First-principles data

## trigonal Mo$_{2}$Pt$_{2}$Se$_{7}$Te [P3m1]
rVV10 results
frequency of the lowest Γ-point optical mode (negative values denote imaginary frequencies): 14.03 cm^-1

## full-Heusler AlCo$_{2}$Cr
DFT (r2SCAN) results
remark: without LO-TO splitting
highest phonon wavenumber at q = 0 (without LO–TO splitting): 362 cm^-1

## rhombohedral Ti$_{3}$C (titanium carbide) [R$\bar{3}$c], on the lattice of Ti3O
SevenNet-0 (machine-learned potential) results
remark: without LO-TO splitting
highest phonon wavenumber at q = 0 (without LO–TO splitting): 554 cm^-1

## rhombohedral Be$_{3}$S$_{2}$Se$_{2}$Zn [R3m]
DFT (r2SCAN) results
low-frequency dielectric constant: 8

## alpha-IrV
DFT (r2SCAN) results
average volume per atom: 14 Å³/atom
experimental value: volume 13.67 Å³/atom (diffraction)

## monoclinic S$_{3}$Sn$_{2}$Te [Pm], on the lattice of W2S3Te
r2SCAN+D3(BJ) results
frequency of the lowest Γ-point optical mode (negative values denote imaginary frequencies): 59.21 cm^-1

## tetragonal rubidium zinc chloride [I4/mmm]
hybrid DFT (HSE06) results
calculated band-gap energy: 4.8 eV

## monoclinic Li$_{2}$SbSeTe$_{3}$Y [Pm]
hybrid DFT (HSE06) results
remark: doubtful: it includes the strain energy of another functional's geometry
mixing energy relative to Li$_{2}$YSbTe$_{4}$ and Li$_{2}$YSbSe$_{4}$ in the P2/m structure: -9.219 meV atom⁻¹

## trigonal PbSi$_{7}$ (lead silicide) [P3m1]
DFT (PBEsol) results
remark: doubtful: two programs disagree under PBEsol; metallic, and in good metals electrons carry most of the heat; the lattice part leaves out scattering by electrons, so may be too high
directionally averaged lattice thermal conductivity κ$_{L}$ at room temperature: 13.84 W m⁻¹ K⁻¹
phonon thermal conductivity perpendicular to the c-axis at room temperature: 19.69 W m⁻¹ K⁻¹
isotopically pure lattice thermal conductivity κ$_{pure}$ at room temperature, averaged over x, y and z: 14.31 W m⁻¹ K⁻¹

## tetragonal AgAsCdO$_{4}$ [I$\bar{4}$]
MACE-MPA-0 (machine-learned potential) results
modulus of rigidity (Hill average): 12.47 GPa
aggregate Young's modulus Y (VRH): 33.28 GPa
stiffness matrix element C11: 53.29 GPa
stiffness matrix element C12: 37.67 GPa
stiffness matrix element C13: 24.13 GPa
stiffness matrix element C33: 36.79 GPa

## Mg2CdHgTe4 [Pm]
hybrid DFT (HSE06) results
calculated minimum vertical band gap: 1.489 eV

## tetragonal lithium aluminum iodide [I$\bar{4}$]
DFT (PBEsol) results
average volume per atom: 39 Å³/atom

## tetragonal magnesium germanium diarsenide [I$\bar{4}$2d]
MS1 results
ΔH$_{f}$: -0.3 eV/atom

## rhombohedral BaGa$_{2}$As$_{2}$ (barium gallium arsenide) [R$\bar{3}$m]
DFT (LDA) results
calculated band-gap energy: 0.0 eV

## orthorhombic Al$_{3}$GaO$_{10}$Si$_{2}$ [Pnn2]
r2SCAN+rVV10 results
ΔH$_{f}$: -3.1 eV/atom

## AgAuIn2S4 [I-4]
r2SCAN+SOC results
average volume per atom: 24 Å³/atom